First-principles data

crystal & symmetry & system & experiment & method & remark & result \\
\hline
cubic BTO & - & -1.2% biaxial strain in the (001) plane & BaTiO3 (P4mm): electron mass = 6.5 m_e (n-type) & PBE & - & mean electron mass 0.60 m_e \\
α-calcium pentafluoroaluminate & - & +4.5% shear strain between [001] and [010] & - & PBE & - & energy relative to the unstrained cell 4.640 meV/atom; shear stress 2.417 GPa \\
HfZrGe2O8 & I-4m2 & -4.5% biaxial strain in the (001) plane, other dimensions held & - & PBEsol & - & static permittivity 14.2 \\
rhombohedral Mg$_{2}$PbI$_{6}$ & No. 160 & -2.4% uniaxial strain along [0001] & - & PBE+D3(BJ) & - & volume 35.4 Å³/atom \\
rhombohedral GaAg$_{4}$Cu$_{2}$Si & No. 166 & - & - & PBE & - & density 8.656 g/cm³; mean distance to the nearest neighbour 2.711 Å; lattice constant a 4.469 Å; lattice constant c 21.84 Å; mean distance from the Cu site to its 8 nearest neighbours 2.735 Å \\
orthorhombic SnHg$_{3}$Se$_{2}$Te$_{2}$ & No. 47 & - & - & PET-MAD-S 1.6 (machine-learned potential) & - & energy of formation -0.16 eV/atom \\
orthorhombic Ni$_{2}$FePt & No. 47 & - & - & LAK & not the ground state & density of states within about 0.4 eV of the Fermi level 0.966 states/eV per atom; largest spin moment on one atom 3.312 μB \\
tetragonal Ga$_{4}$AsPSb$_{2}$ & No. 115 & +3.38% shear strain between [110] and [001] & - & PBE & - & energy relative to the unstrained cell 3.796 meV/atom; shear stress 1.393 GPa \\
alpha-cristobalite SiO2 & P41212 & at 6 GPa & SiO2 (P41212) at ambient pressure: highest zone-centre phonon = 1196 cm⁻¹ (powder, infrared spectroscopy) & PBE+D3(BJ)-ATM & without LO-TO splitting & top optical phonon 1118 cm-1 \\
rhombohedral Cs$_{2}$SiCl$_{3}$I$_{3}$ & No. 160 & - & - & rSCAN & - & calculated band gap 1.37 eV \\
trigonal CrNbC & No. 156 & - & - & PBEsol & - & bulk modulus 239 GPa \\
AuSn8Sb & C222 & - & - & PBE & - & energy of formation 0.02 eV/atom \\
Ge4SSeTe2 & P1 & - & - & MACE-MPA-0 (machine-learned potential) & doubtful: it includes the strain energy of another functional's geometry & energy relative to the Pm order with 33% unlike pairs 0.702 meV/atom \\
AlN & P-6m2 & - & AlN (phase not stated): band gap = 6.0 eV (gate dielectric) & r²SCAN+rVV10 & - & calculated band gap 2.41 eV \\
Ag2MnSi & Fm-3m & - & - & PBEsol & - & volume 15.4 Å³/atom \\
In2CoSn & P3m1 & - & - & SevenNet-l3i5 (machine-learned potential) & - & energy of formation 0.15 eV/atom \\